First-principles data

Calculations on GaAgSe2O8 [C2/m] with PBEsol yield a cell volume per atom of 13.5 Å3/atom.

Calculations on chrysene (C18H12) with PET-MAD-S 1.6+D3(BJ) (machine-learned potential) yield a cell volume per atom of 9.4 Å3/atom. When it is measured, the volume is 9.49 Å³/atom (125 K, diffraction).